First-principles data

GGA-PBEsol gives the (110) facet of Fe₅CoNi₄ (space group P4/mmm, #123) (7.0 Å thin film) a density of states within about 0.2 eV of the Fermi energy of 1.109 states/eV per atom, a spin polarization around the Fermi energy of -61.49 % and a maximum local spin moment of 2.969 Bohr magnetons.

mTASK predicts that the (110) facet of Tl₂S₂Te (space group Cmc2₁, #36) (17.8 Å thin film) has a valence band maximum below the vacuum level of 4.35 eV.

HSE06 hybrid DFT gives the (010) facet of Cd₄SSe₃ (space group C2/m, #12) (7.9 Å thin film) a calculated minimum direct energy gap of 0.900 eV.

vdW-DF2 gives the (010) surface of CuGe2As3 (space group Cc) (11.9 Å film) a calculated bandgap of 0.00 eV.

AM05 gives the (110) facet of LaAuIn (space group Pnma, #62) (8.1 Å thin film) a vacuum work function of 2.92 eV.

HSE06 hybrid DFT predicts that a neutral Fe self-interstitial in Sr₂Fe₂OSe₂F₂ (space group I4/mmm, #139) (supercell of 36 atoms) has a density of states within about 0.4 eV of the Fermi energy of 0.006 states/eV per atom, a M_tot per cell of 34 Bohr magnetons and a maximum local spin moment of 3.486 Bohr magnetons.

r2SCAN meta-GGA gives the (11-20) surface of Hf4C2SiGe (space group P-6m2) (4.9 Å film) a mean nearest-neighbour (NN) spacing of 2.262 Å, a geometric slab thickness excluding atomic radii of 3.253 Å and a shortest interatomic contact of 2.112 Å.

r²SCAN+SOC gives Ca₃Ag₂ (space group P4/mbm, #127) a formation energy per atom of -0.27 eV per atom.

HSE06 hybrid DFT predicts that MgZn₃S₂Te₂ (space group P3m1, #156) has a calculated maximum bandgap in the neighbourhood of the Fermi energy of 1.029 eV and a calculated E_gap (HOMO-LUMO) of 1.029 eV.

DFT-LDA predicts that a (0001) film of Mg6Ir2Rh (about 8 Å thick (on the ordered crystal's own axes), with Ag for the outermost Mg) has a density of states within about 0.2 eV of the Fermi energy of 0.577 states/eV per atom.

r2SCAN meta-GGA gives Cd at the In position (site 1 of 7) in In₇As₂Sb₅ (space group P1, #1) (1 in every 14 substituted) a unit-cell parameter a of 4.491 Å, a cell parameter along the b axis of 10.21 Å, a c-axis lattice parameter of 11.17 Å, an average distance from the dopant site to its 4 nearest neighbors of 2.793 Å and a volumetric strain based on volume per atom of -0.573 %.

rev-vdW-DF2 gives RhAsP (space group P2₁, #4) (remark: doubtful: it includes the strain energy of another functional's geometry) a formation energy per atom of -0.57 eV per atom.

optB86b-vdW predicts that AuIn (space group P6₃/mmc, #194) has a density of states within about 0.2 eV of the Fermi energy of 0.427 states/eV per atom and an avg. Fermi velocity vF of 10.16 10⁵ m/s.

PBEsol+SOC gives Ta₂Nb₂C₅ (space group Cm, #8) a density of states within about 0.4 eV of the Fermi energy of 0.388 states/eV per atom.

GGA-PBEsol gives the (112̄0) facet of Co₃Ni₂ (space group R3̄m, #166) (4.9 Å thin film) a vacuum work function of 4.54 eV.

r2SCAN meta-GGA gives RbTlLiMnH6 (space group P3m1) a calculated bandgap of 0.51 eV.

HSE06+D3(BJ) gives a freestanding sheet of TaTe₅ (space group Cmcm, #63) (1 ML) a calculated bandgap of 0.00 eV.

r2SCAN meta-GGA predicts that neutral Ni on the Al site (next to 3 Ni) in NiAgAl₃ (space group R3m, #160) (supercell of 35 atoms) has a maximum displacement of a host atom from its unrelaxed position of 0.151 Å.

GGA-PBEsol predicts that the (110) surface of IrIn3 (space group Pnma) (8.3 Å film) has a vacuum work function of 4.19 eV.

MACE-MPA-0 (machine-learned potential) predicts that Sr₃CaGe₂O₈ (space group Amm2, #38) has a formation energy per atom of -2.57 eV per atom.

r2SCAN meta-GGA gives Lu at the Sr position (12-fold site) in Ruddlesden–Popper Sr₃Ti₂O₇ (1 in every 6 substituted) (remark: doubtful: the moment doesn't fit the electron count, so bands are partly filled on this k-mesh) a calculated maximum bandgap in the neighbourhood of the Fermi energy of 2.688 eV and a calculated E_gap (HOMO-LUMO) of 0.000 eV. When undoped Sr3Ti2O7 (I4/mmm) is measured, the band gap is 3.44 eV (powder, 295 K, diffuse reflectance).

PBEsol+D3(BJ) predicts that the (10-10) surface of SrTe (space group P63/mmc) (15.9 Å film) has an E_surf of 0.81 J/m².

r²SCAN+rVV10+SOC predicts that the (11-20) surface of TlBr (space group P63/mmc) (11.2 Å film) has a valence band maximum below the vacuum level of 5.27 eV.

MEAM (force field) gives PdNi₃ (space group C2/m, #12) (remark: without LO-TO splitting) a maximum zone-center phonon frequency (no LO-TO splitting) of 277 cm-1.

r2SCAN meta-GGA gives Zn at the Ga position in Ti₅Ga₂C₃ (space group R3̄m, #166) (1 in every 8 substituted) a density of states within about 0.4 eV of the Fermi energy of 0.349 states/eV per atom.

HSE06 hybrid DFT predicts that a neutral Hf-on-Mo antisite in HfMoGe (space group P31m) (27-atom cell, from the pure elements) (remark: doubtful: it includes the strain energy of another functional's geometry) has a ΔEf of -0.28 eV.

HSE06 hybrid DFT predicts that the (100) facet of Ti₂RhSi₂ (space group P4/mbm, #127) (12.2 Å thin film) has a vacuum work function of 4.11 eV.

GGA-PBEsol gives Lu at the Sc position in ScCu₅ (space group F4̄3m, #216) (1 in every 4 substituted) a density of states within about 0.4 eV of the Fermi energy of 0.505 states/eV per atom.

rev-vdW-DF2 predicts that P at the Te position in Nb₃Te₂ (space group I4/mmm, #139) (1 in every 10 substituted) has a ΔE_sub of -0.34 eV.

GGA-PBEsol gives Mn at the Ti position (5-fold site) in Ti₂Ge (space group P4/nmm, #129) (1 in every 16 substituted) a density of states within about 0.4 eV of the Fermi energy of 0.908 states/eV per atom, a spin polarization around the Fermi energy of 1.57 %, a M_tot per cell of 3.294 Bohr magnetons and a maximum local spin moment of 2.984 Bohr magnetons.

rev-vdW-DF2 gives Cu₃AgN₄C₄O₄ (space group P1̄, #2) a mean nearest-neighbour (NN) spacing of 1.401 Å, a unit-cell parameter a of 5.497 Å, a cell parameter along the b axis of 6.671 Å, a c-axis lattice parameter of 6.916 Å, a mean nearest-neighbour (NN) distance of silver for a coordination number of 2 of 2.214 Å and a mean nearest-neighbour (NN) distance of copper for a coordination number of 2 of 1.917 Å.

GGA-PBEsol predicts that Zn3S2Te (space group P3m1) has a C13 of 38.44 GPa, a C33 of 124.3 GPa, a C44 of 24.84 GPa and a Poisson's ratio (Voigt–Reuss–Hill average) of 0.302.